GdB$_{6}$ (space group Pm$\bar{3}$m, #221) | rev-vdW-DF2 | bulk modulus: 171 GPa [expt.: bulk modulus = 190 GPa (single crystal, 298 K, X-ray compression)]
cubic CdIn$_{2}$S$_{4}$, r²SCAN-relaxed geometry | G₀W₀@PBE | theoretical band gap: 2.06 eV [expt.: band gap = 2.3 eV (spinel)]
zinc-blende InAs (space group F-43m) | LAK | TO phonon at Γ: 206 cm⁻¹ [expt.: zone-centre TO phonon = 217 cm⁻¹ (zincblende)]
hexagonal Laves phase NbFe$_{2}$ | optB86b-vdW | lattice constant a: 4.730 Å | lattice constant c: 7.799 Å [expt.: a = 4.843, c = 7.9 Å (300 K, powder XRD)]
Heusler Ni2VSn (space group Fm-3m) | MS2 | spin moment of V: 0.91 μB
Li2MoO4 (space group R-3) | vdW-DF3-opt2 | formation energy: -2.32 eV/atom [expt.: formation enthalpy = -363.36 kcal/mol, or -2.251 eV/atom (298 K)]
Ba$_{3}$Sr$_{2}$Ti$_{5}$O$_{15}$ (space group C2/m, #12) | rVV10 | volume: 12.8 Å³/atom
TiBr4 (space group Pa-3) | HSE06+D3 | theoretical band gap: 3.89 eV
CsCl-type CsBr (space group Pm$\bar{3}$m, #221) | r2SCAN+rVV10 | lattice constant a: 4.261 Å [expt.: a = 4.287 Å (single crystal)]
scheelite-type KIO$_{4}$ | revPBE | formation energy: -0.57 eV/atom [expt.: formation enthalpy = -467.2 kJ/mol (298 K)]
brownmillerite Ca$_{2}$Fe$_{2}$O$_{5}$ | revPBE+D3 (remark: in its own antiferromagnetic order) | magnetic moment: 0.00 μB/atom
wurtzite ZnS (space group P6$_{3}$mc, #186) | optB88-vdW | bulk modulus: 71 GPa [expt.: bulk modulus = 80 GPa (energy-dispersive x-ray diffraction in a diamond anvil cell)]
rock-salt KCl (space group Fm$\bar{3}$m, #225) | HSE | formation energy: -2.09 eV/atom [expt.: formation enthalpy = -439 kJ/mol]
cubic perovskite TlMnCl$_{3}$ | optB86b-vdW | bulk modulus: 39 GPa
PbFeO(BO$_{3}$) (space group Pnma, #62) | r²SCAN | spin moment of Fe: 3.83 μB
ZrGeTe$_{4}$ (space group Cmc2$_{1}$, #36) | HSE06+D3 | theoretical band gap: 0.56 eV [expt.: optical gap = 0.5 eV (roughly, an indirect gap, at room temperature, from a Tauc plot, on bulk flakes)]